First-principles data

CdMg5SSe5 (No. 156) / DFT-HSE06 / computed minimum direct band gap: 3.208 eV / directional harmonic mean hole mass ⟨1/m_h*⟩⁻¹: 0.592 m0
Al2Te2ClBr (No. 8) / r²SCAN+rVV10+SOC / directional harmonic mean hole mass ⟨1/m_h*⟩⁻¹: 0.518 m0
P2Se5 (No. 12) / BEEF-vdW (remark: doubtful: it includes the strain energy of another functional's geometry) / ΔE_f: 0.1 eV atom⁻¹
SnPbCd2Br4I4 (No. 2), (100) biaxial strain, ε = +1.5% / r²SCAN+rVV10 / cell volume per atom: 36 Å³ per atom
Os2PO5 (No. 141), uniaxial [001] strain of -3% / optB88-vdW / D(E) averaged from about 0.4 eV below to about 0.4 eV above E_F: 0.144 states/eV per atom
Ba2CuInO3S (No. 129) / DFT-HSE06 / computed E_gap: 1.7 eV
Zr4PtIn3 (P4/mmm) / DFT-HSE06 (remark: without LO-TO splitting) / highest-frequency Γ mode without LO–TO splitting: 192 1/cm
YScInN3 (Imm2), +0.75% uniaxial strain along [001] / PET-OMat-S (machine-learned potential) / cell volume per atom: 13 Å³ per atom
MgSnZn2O4 (Pmm2) / MACE-MPA-0 (machine-learned potential) / bulk modulus B: 70 GPa
Y2CI2 (No. 164) / r²SCAN+D3(BJ) / lattice parameter a: 3.856 Å / cell parameter along the c axis: 10.48 Å / crystal density: 5.458 g/cm^3 / average distance from each atom to its closest neighbor: 2.788 Å [lab value: a = 3.922, c = 10.404 Å]
MnRu2Al3 (No. 123) / WC / magnetic moment per atom: 0.4 μB/atom
Mn4Pt4Ni (No. 139) / HSE12s (remark: not the ground state) / computed E_gap: 0.0 eV
MoFe2Pt3 (No. 123) / MACE-MPA-0 (machine-learned potential) / bulk modulus B: 231 GPa
MnFe4PdPt2 (No. 47) / MACE-MPA-0 (machine-learned potential) (remark: without LO-TO splitting) / highest-frequency Γ mode without LO–TO splitting: 210 1/cm
RhNiAgAl3 (Amm2) / DFT (LDA) / D(E) averaged from about 0.2 eV below to about 0.2 eV above E_F: 0.358 states/eV per atom
Co4PdNi (No. 8) / DFT-PBEsol / magnetic moment per atom: 1.3 μB/atom
AlSbSe (Cm), on the lattice of InSbSe / DFT-HSE06 / computed E_gap: 1.6 eV
NOBr (No. 62) / PBEsol+D3(BJ) (remark: doubtful: it includes the strain energy of another functional's geometry) / ΔE_f: -0.1 eV atom⁻¹
CrAl (Fd-3m), +3% biaxial strain in the (110) plane, other dimensions held / DFT-HSE06 / computed minimum direct band gap: 1.627 eV / maximum local spin moment: 3.229 μB
CsRb3Gd4O8 (No. 166) / DFT-r2SCAN / directional harmonic mean hole mass ⟨1/m_h*⟩⁻¹: 1.189 m0 / modulus of rigidity (Hill average): 45.92 GPa / polycrystalline Young's modulus (Hill): 116.3 GPa / C11: 181.0 GPa / C12: 54.40 GPa / C13: 35.17 GPa
CoNi3Cu2 (No. 156) / DFT-PBEsol / lattice parameter a: 2.466 Å / cell parameter along the c axis: 12.15 Å / crystal density: 9.397 g/cm^3 / average distance from each atom to its closest neighbor: 2.449 Å / minimum distance from Co to its nearest neighbors: 2.432 Å / largest Co–ligand distance in the first coordination shell: 2.466 Å
PuSbTe (No. 129) / DFT-PBEsol / D(E) averaged from about 0.2 eV below to about 0.2 eV above E_F: 2.258 states/eV per atom / spin polarisation near the Fermi level: 89.15 % / maximum local spin moment: 4.873 μB
InGaSSe (No. 31), (001) biaxial strain, ε = -2% / DFT (LDA) (remark: doubtful: it relaxed to a cell whose proportions differ from the given one's by over 8%) / cell volume per atom: 21 Å³ per atom
V2Au (C2/m) / r²SCAN+SOC / D(E) averaged from about 0.2 eV below to about 0.2 eV above E_F: 0.935 states/eV per atom
TlSbP2S6 (No. 4) / GLLB-SC / computed E_gap: 3.7 eV [lab value: band gap = 2.34 eV (powder, diffuse reflectance)]
WO3 (No. 113), uniaxial [001] strain of -1.6% / DFT-HSE06 / cell volume per atom: 14 Å³ per atom [lab value: unstrained WO3 (P21/c): volume = 13.24 Å³/atom (diffraction)]
HfZrRu2N4 (No. 156) / HSEsol / computed E_gap: 0.0 eV
RbKH2S2O6 (No. 1), uniaxial [001] strain of -1.5% / DFT-PBEsol / strain energy per atom: 0.410 meV per atom / uniaxial stress (tension positive): -0.415 GPa
VCu (P4/mmm), on the lattice of VNi / DFT (LDA) / computed E_gap: 0.0 eV
GdCo2Ge2 (I4/mmm) / DFT-HSE06 / magnetic moment per atom: 0.0 μB/atom
Ag5Al2 (No. 15) / DFT-PBEsol / cell volume per atom: 16 Å³ per atom
SnO, free-standing 2D crystal / WC / EA: 2.5 eV